double perovskite Ba2InTaO6: calculated and measured properties

Static dielectric constant. Measurements give 37.2 (ceramic, microwave frequency). Calculations give 31.2 with PBEsol, 25.08 with r²SCAN+D3(BJ)-ATM, 26 with r2SCAN and 23.8 with r²SCAN0.

Lattice constant a. In the lab it is 8.282 Å. Calculations give 8.29 Å with HSE06, 8.314 Å with r2SCAN and 8.27 Å with PBEsol.